Computed values

1. SnNb$_2$O$_6$ in C2/c, no. 15, uniaxial strain ∥ [100]: -1.2%: PBEsol volume 13 Å³/atom [lab value: unstrained SnNb2O6 (C2/c): volume = 12.87 Å³/atom (diffraction)]
2. 4H-SnS$_2$, -3.6% [11$\bar{2}$0] uniaxial strain, lateral dimensions fixed: r²SCAN+D3(BJ) mean distance to the nearest neighbour 2.537 Å, shortest distance from S to its first shell of neighbours 2.537 Å, longest distance from S to its first shell of neighbours 2.575 Å
3. Y6Pd2LiHg3 in I4mm: LDA formation energy -0.7 eV/atom
4. MgMn$_3$AuSn in R3m, no. 160: PBEsol+DMFT (remark: not the ground state) theoretical band gap 0.0 eV
5. SiGeO4 in C2/c: MACE-MPA-0 (machine-learned potential) energy of mixing from SiO2 and GeO2 in the C2/c structure 10.80 meV/atom
6. KHBr$_2$ in R$\bar{3}$m, no. 166, uniaxial strain ∥ [1$\bar{1}$00]: -1.2%: r2SCAN lowest optical phonon at the zone centre (negative if imaginary) 54.58 cm⁻¹
7. SrEuCu$_2$As$_2$ in P$\bar{3}$m1, no. 164: PBEsol transverse speed of sound in a polycrystal 2.614 km/s, elastic Debye temperature 313.1 K
8. AlB2N3 in P3m1: PET-OMAD-S (machine-learned potential) volume 7 Å³/atom
9. NaMgBi in F$\bar{4}$3m, no. 216: mTASK electron effective mass 0.10 m_e
10. SrMgNiGa in R3m, no. 160: r2SCAN resistivity times mean free path, ρλ (in the basal plane) 12.03 10⁻¹⁶ Ω m², resistivity times mean free path, ρλ (along c) 46.77 10⁻¹⁶ Ω m²
11. SnSi$_6$C in P$\bar{4}$2m, no. 111, biaxially strained by +2.4% in the (001) plane, cell otherwise fixed: MS2 energy relative to the unstrained cell 15.61 meV/atom, mean in-plane stress, positive in tension 5.412 GPa
12. Hf$_8$Ga$_2$SiGe in P422, no. 89: LDA (VWN) density of states within about 0.4 eV of the Fermi level 0.812 states/eV per atom